Simulation summary

When ordered Hf0.2Zr0.8 (Immm) (+1% (010) biaxial strain) is calculated with r2SCAN+SOC, the DOS near EF (about ±0.2 eV) is 0.823 states/eV per atom, the strain energy Es is 3.035 meV/atom and the direction-averaged in-plane stress σip (positive for tension) is 1.995 GPa.
When intermetallic HfZr2 (P-62m) is calculated with HSE06, the DOS near EF (about ±0.2 eV) is 0.580 states/eV per atom.
We ran HSE06 on TiVInC (P-3m1) and found that its DOS near EF (about ±0.2 eV) is 0.473 states/eV per atom.
When nickel trialuminide (NiAl3) (C2/m) is calculated with vdW-DF2 (remark: doubtful: it relaxed to a cell whose proportions differ from the given one's by over 8%), the DOS near EF (about ±0.2 eV) is 0.401 states/eV per atom and the Fermi-surface average of vF is 7.270 10⁵ m/s.
When InTi2C MAX phase (under uniaxial strain of -1.5% in the [0001] direction) is calculated with LDA, the DOS near EF (about ±0.2 eV) is 0.305 states/eV per atom, the strain energy Es is 2.750 meV/atom and the uniaxial stress (+ tensile, − compressive) is -3.935 GPa.
We ran PBEsol on LaAu2ZnAl2 (P-3m1) and found that its DOS near EF (about ±0.2 eV) is 0.533 states/eV per atom, its Voigt–Reuss–Hill shear modulus is 31.14 GPa, its Young's modulus (Voigt–Reuss–Hill average) is 84.38 GPa, its elastic tensor component C11 is 169.5 GPa, its elastic tensor component C12 is 103.9 GPa and its elastic tensor component C13 is 57.68 GPa.
We ran LDA on ZrTi2Ga4 (I4/mmm) and found that its DOS near EF (about ±0.2 eV) is 0.711 states/eV per atom.
We ran PBEsol on Mo3WN4 (P-6m2) (+1.6% uniaxial strain along [11-20]) and found that its DOS near EF (about ±0.2 eV) is 0.529 states/eV per atom, its strain energy Es is 4.250 meV/atom and its uniaxial stress (+ tensile, − compressive) is 8.411 GPa.
When intermetallic CdIr2Sn2 (P-3m1) (+3% (0001) biaxial strain) is calculated with PBEsol+SOC, the DOS near EF (about ±0.2 eV) is 0.541 states/eV per atom.
When L12 Ni3Co (Pm-3m) (+1.6% biaxial strain in the (001) plane) is calculated with r2SCAN (remark: doubtful: the cells may be in different spin or electronic states, so their differences needn't come from the stated change), the DOS near EF (about ±0.2 eV) is 1.113 states/eV per atom, the Fermi-surface average of vF is 2.795 10⁵ m/s, the spin polarization around the Fermi energy is -76.09 %, the largest local spin magnetic moment μ_spin is 2.050 μB, the strain energy Es is 0.112 meV/atom and the direction-averaged in-plane stress σip (positive for tension) is 0.400 GPa. Experiment gives unstrained Ni3Co (alloy, Fm-3m) an ordered moment of 1.9 μB (for Co, neutron diffuse scattering).
When ordered Zr0.25Ti0.75N (Pmmm) is calculated with PBEsol, the DOS near EF (about ±0.2 eV) is 0.386 states/eV per atom.
We ran PBEsol on TaSn (P213) and found that its DOS near EF (about ±0.2 eV) is 0.370 states/eV per atom.
When molybdenum gallium carbide (Mo2Ga2C) (P6_3/mmc) is calculated with BEEF-vdW, the DOS near EF (about ±0.2 eV) is 0.435 states/eV per atom.
We ran OFR2 on intermetallic Au2NiGa (P4/mmm) and found that its DOS near EF (about ±0.2 eV) is 0.473 states/eV per atom and its Fermi-surface average of vF is 5.088 10⁵ m/s.
We ran HSE06 on zinc zirconium nitride (ZnZr3N) (Pmmm) and found that its DOS near EF (about ±0.2 eV) is 0.399 states/eV per atom.
We ran r2SCAN+rVV10 on Ge5C (P3m1) and found that its DOS near EF (about ±0.2 eV) is 0.065 states/eV per atom.
We ran PBEsol on titanium magnesium carbide (Ti3MgC) (Pm-3m) (lattice fixed to that of Ti3AlC) and found that its DOS near EF (about ±0.2 eV) is 0.562 states/eV per atom.
We ran r2SCAN on lanthanum germanide (LaGe5) (Immm) (+2.25% (100) biaxial strain, out-of-plane dimension fixed) and found that its DOS near EF (about ±0.2 eV) is 0.416 states/eV per atom, its strain energy Es is 11.48 meV/atom and its direction-averaged in-plane stress σip (positive for tension) is 3.658 GPa.
When Sn3Si2C3 (Fmm2) is calculated with HISS, the DOS near EF (about ±0.2 eV) is 0.241 states/eV per atom.
When YZrCu2In2 (P-6m2) is calculated with LDA, the DOS near EF (about ±0.2 eV) is 0.803 states/eV per atom.
When MgIr2Ga (P4/mmm) (+1.5% biaxial strain in the (100) plane, other dimensions held) is calculated with r2SCAN, the DOS near EF (about ±0.2 eV) is 0.261 states/eV per atom, the Fermi-surface average of vF is 9.295 10⁵ m/s, the strain energy Es is 9.114 meV/atom and the direction-averaged in-plane stress σip (positive for tension) is 6.674 GPa.
We ran LDA (VWN) on intermetallic RuCuGa2 (P4/mmm) (lattice fixed to that of RuIrGa2) and found that its DOS near EF (about ±0.2 eV) is 0.502 states/eV per atom.
When hafnium nickel silicide (HfNi2Si2) (I4/mmm) is calculated with SG4, the DOS near EF (about ±0.2 eV) is 0.525 states/eV per atom.
When Hf3VP4 (P3m1) is calculated with HSE06, the DOS near EF (about ±0.2 eV) is 0.274 states/eV per atom and the spin polarization around the Fermi energy is -6.07 %.